First-principles data

Q: What does r²SCAN give for In6As2PSb3 [C2/m, no. 12]?
A: The cell volume per atom is 25.2 Å^3/atom.

Q: What does HISS give for VCr3Se5S [P1, no. 1]?
A: The cell volume per atom is 20.0 Å^3/atom.

Task: estimate the r²SCAN result for Zn2GaPN4 [I-4, no. 82].
Answer: cell volume per atom 10.6 Å^3/atom

Task: estimate the HSEsol result for RuCoPbO6 [P312, no. 149] (remark: doubtful).
Answer: cell volume per atom 10.6 Å^3/atom

Q: What does r²SCAN give for cubic InN?
A: The cell volume per atom is 15.7 Å^3/atom.
Measurements on InN (P63mc) find a volume of 15.39 Å³/atom (diffraction).

Q: What does LDA give for H4SnNCl3 [R3, no. 146] (at p = 1.5 GPa)?
A: The cell volume per atom is 16.6 Å^3/atom.

Task: estimate the r²SCAN result for AlSb [F-43m] (+1% biaxial strain in the (111) plane).
Answer: cell volume per atom 30.0 Å^3/atom
In the lab, unstrained AlSb (F-43m) shows a volume of 28.86 Å³/atom (diffraction).

Task: estimate the SCAN+rVV10 result for Tl2H2I3Br [Fmm2] (-1% biaxial strain in the (001) plane).
Answer: cell volume per atom 30.9 Å^3/atom

Task: estimate the SOGGA11 result for MgZn2WP4 [I-42m, no. 121].
Answer: cell volume per atom 21.6 Å^3/atom

Task: estimate the r²SCAN-L result for BaPtAs [P-6m2].
Answer: cell volume per atom 26.3 Å^3/atom

Task: estimate the MACE-MPA-0 (machine-learned potential) result for BaSi2 [P6/mmm] (-1% uniaxial strain along [11-20]).
Answer: cell volume per atom 25.6 Å^3/atom
Experiment gives unstrained BaSi2 (P6/mmm) a volume of 26.87 Å³/atom (diffraction).

Task: estimate the PBEsol+D3 result for Cs2MgH4 [I4/mmm, no. 139] (biaxially strained by +1.2% in the (100) plane).
Answer: cell volume per atom 18.5 Å^3/atom
Experimentally, unstrained Cs2MgH4 (Pnma) has a volume of 23.59 Å³/atom (diffraction).